{"formula": "In₄N₃Sb", "sg": "#160", "xc": "GFN1-xTB (tight binding)", "volume [Å³/atom]": 18.5}
{"formula": "chalcopyrite CuInS2", "sg": "I-42d", "xc": "PET-OMat-S+D3(BJ) (machine-learned potential)", "volume [Å³/atom]": 20.9, "measured": "volume = 21.04 Å³/atom (diffraction)"}
{"formula": "Zr2Pt2GeC", "sg": "R3m", "xc": "PBEsol", "calculated electronic band gap [eV]": 0.39}
{"formula": "BaCaAg2Te2F2", "sg": "P4mm", "case": "on the lattice of BaSrAg2Te2F2", "xc": "r²SCAN", "calculated electronic band gap [eV]": 1.71}
{"formula": "Al₂Cu₂PtIrZr₂", "sg": "#115", "xc": "PET-MAD-S 1.6 (machine-learned potential)", "remark": "without LO-TO splitting", "maximum zone-center phonon frequency (no LO-TO splitting) [cm^-1]": 292}
{"formula": "SnZn₂SiP₄", "sg": "#82", "xc": "BLYP", "volume [Å³/atom]": 22.8}
{"formula": "YLa₃O", "sg": "#221", "case": "at p = 1 GPa", "xc": "SCAN+rVV10", "density of states within about 0.2 eV of the Fermi energy [states/eV per atom]": 0.750}
{"formula": "Ga₃GeCN₃", "sg": "#6", "case": "at p = 4.5 GPa", "xc": "r2SCAN+D3(BJ)-ATM", "static dielectric constant ε0": 9.9}
{"formula": "Au₅Sc", "sg": "#189", "xc": "rev-vdW-DF2", "volume [Å³/atom]": 17.8}
{"formula": "Bi₂Ba₃O₅Se", "sg": "#123", "case": "fixed Ba₃In₂O₅Se cell", "xc": "WC", "calculated electronic band gap [eV]": 0.00}
{"formula": "AlZnScO₄", "sg": "#160", "case": "+2.4% uniaxial deformation along [0001], cell otherwise fixed", "xc": "rigid-ion Morse (force field)", "total energy per atom referenced to zero strain [meV/atom]": 5.282, "uniaxial normal stress (compression negative) [GPa]": 6.503}
{"formula": "Ge3SiO8", "sg": "Cmmm", "xc": "r²SCAN", "volume [Å³/atom]": 8.9}
{"formula": "scheelite-type MoBaO₄", "sg": "#88", "xc": "HSE06", "calculated electronic band gap [eV]": 5.60, "measured": "optical gap = 4.3 eV (scheelite, powder, solid-state synthesis at 900 C, crystallite size 154 nm, UV-Vis absorption)"}
{"formula": "Ba2LaTaO6", "sg": "C2/m", "xc": "AM05", "calculated minimum vertical band gap [eV]": 3.671}
{"formula": "Zn5Se3STe", "sg": "Cm", "case": "+2% biaxial strain in the (001) plane, other dimensions held", "xc": "HSE06", "calculated minimum vertical band gap [eV]": 1.899}
{"formula": "WV", "sg": "#227", "xc": "SOGGA11", "calculated electronic band gap [eV]": 0.00}
{"formula": "VRbF₆", "sg": "#166", "xc": "PBEsol", "remark": "doubtful", "electron effective mass m* [m₀]": 6.71}
{"formula": "Co4HfGa3", "sg": "Im-3m", "xc": "PBEsol", "volume [Å³/atom]": 12.4}
{"formula": "InBiNa₂Te₄", "sg": "#10", "xc": "HSE06", "calculated minimum vertical band gap [eV]": 1.019, "hole effective mass (harmonic mean over directions) [m₀]": 0.561}
{"formula": "RhPt₃Mo₄", "sg": "#35", "xc": "PBEsol", "minimum optical phonon frequency ω_min at the Γ point (imaginary modes negative) [cm^-1]": 108.9, "e-ph coupling constant": 0.328, "electronic mean free path at T = 300 K [nm]": 8.940}
{"formula": "AlCd₂", "sg": "#65", "case": "fixed Zn₂Al cell", "xc": "r²SCAN", "minimum optical phonon frequency ω_min at the Γ point (imaginary modes negative) [cm^-1]": 110.0}
{"formula": "Cu₂Zn₃Y", "sg": "#65", "xc": "HSE06", "calculated electronic band gap [eV]": 0.00}
{"formula": "Cd₂BeTe₃", "sg": "#156", "xc": "r²SCAN", "volume [Å³/atom]": 30.9}
{"formula": "VTlF₆", "sg": "#166", "xc": "rVV10", "remark": "without LO-TO splitting", "maximum zone-center phonon frequency (no LO-TO splitting) [cm^-1]": 622}
{"formula": "Ga₂Ni₄HfY", "sg": "#187", "xc": "PBEsol", "c33 [GPa]": 182.7, "c44 [GPa]": 49.87, "Poisson's ratio from the Hill-averaged bulk and shear moduli": 0.319, "polycrystalline longitudinal sound velocity [km s⁻¹]": 4.834, "speed of sound (shear waves, polycrystal) [km s⁻¹]": 2.493, "Debye temperature derived from elastic moduli [K]": 338.0}
{"formula": "La4Ga3Si5", "sg": "Cm", "xc": "HSE06", "calculated electronic band gap [eV]": 0.00}
{"formula": "α-Ga₂O₃", "sg": "#167", "case": "-2.4% (101̄0) biaxial strain", "xc": "GFN1-xTB (tight binding)", "volume [Å³/atom]": 10.2, "measured": "unstrained Ga2O3 (C2/m): volume = 10.44 Å³/atom (273 K, diffraction)"}
{"formula": "Pt₇PdSi₄", "sg": "#121", "xc": "r²SCAN", "volume [Å³/atom]": 15.4}
{"formula": "NiP₂O₆", "sg": "#12", "case": "fixed NiV₂O₆ cell", "xc": "HSE06", "remark": "doubtful: this method may have relaxed the cell to another structure than the given one", "largest on-site spin moment [Bohr magnetons]": 1.835}
{"formula": "Al₃Au₄", "sg": "#139", "case": "shear strain of +3.6% between the [110] and [001] directions", "xc": "r²SCAN", "nearest-neighbor distance averaged over all atoms [angstrom]": 2.609, "shortest Al nearest-neighbour distance [angstrom]": 2.588, "distance from aluminum to the furthest atom in its first coordination sphere [angstrom]": 3.000}
{"formula": "CrRbF₆", "sg": "#148", "xc": "HSE03", "remark": "doubtful; without LO-TO splitting", "maximum zone-center phonon frequency (no LO-TO splitting) [cm^-1]": 679}
{"formula": "B20 CoSi", "sg": "#198", "case": "uniaxial strain ε = -2.4% along [110]", "xc": "PET-OMat-S (machine-learned potential)", "minimum optical phonon frequency ω_min at the Γ point (imaginary modes negative) [cm^-1]": 184.9}